DFT results

At the PBEsol+DMFT level, DyRu2Si2 [I4/mmm] shows a maximum dynamically screened moment of a d shell in the paramagnetic state of 0.068 μ_B, a largest instantaneous d-shell magnetic moment of 1.423 μ_B and a quasiparticle mass renormalisation of 1.074.
At the DFT (PBEsol) level, CeNi2P2 [I4/mmm] ((100) plane strained biaxially by -0.8%) shows an atomic volume of 14.0 Å^3/atom.
According to r2SCAN+SOC, Nb6MnMg [Pm-3] (-0.8% strain applied along the [111] axis) (remark: doubtful) has an average DOS within approximately ±0.2 eV of the Fermi level of 0.711 states/eV per atom.
At the DFT-LDA level, IrAl2BiO8 [Cmmm] shows a total magnetic moment per atom of 0.05 μB/atom.
According to r2SCAN meta-GGA, Cd4HgS4Te [Cm] ((001) plane strained biaxially by +1.6%) has a calculated bandgap of 0.60 eV.
At the r2SCAN meta-GGA level, Ba4Ga3Ge [Pmm2] shows an average DOS within approximately ±0.2 eV of the Fermi level of 0.935 states/eV per atom.
According to r2SCAN+rVV10, molybdenum disulphide [Pa-3] (2 GPa) has an average DOS within approximately ±0.4 eV of the Fermi level of 0.155 states/eV per atom, a maximum spin magnetic moment on a single atom of 2.079 μ_B and an enthalpy relative to the 1T phase of 172.7 meV atom⁻¹.
At the MACE-MPA-0+D3(BJ) (machine-learned potential) level, Y2S2Se [C2] shows a shear sound speed (polycrystalline) of 2.550 km s⁻¹ and a Debye characteristic temperature from elastic data of 283.4 K.
According to HSE06 hybrid DFT, CaBi2O6 [P-31m] ((10-10) plane strained biaxially by +1%) has a hole eff. mass (directional harmonic avg.) of 3.960 mₑ, a strain-induced change in total energy of 1.010 meV atom⁻¹ and a mean biaxial stress (tension positive) of 1.345 GPa.
At the PET-OMAD-S (machine-learned potential) level, strontium hafnate [Cmcm] (+1% strain applied along the [100] axis) shows an atomic volume of 20.7 Å^3/atom.
According to DFT (PBEsol), nickel [Pm-3n] has an atomic volume of 10.6 Å^3/atom. Measurements on Ni (Fm-3m) find a volume of 10.94 Å³/atom (diffraction).
At the r2SCAN meta-GGA level, Cu2In3Au2 [C2/m] shows an atomic volume of 18.4 Å^3/atom.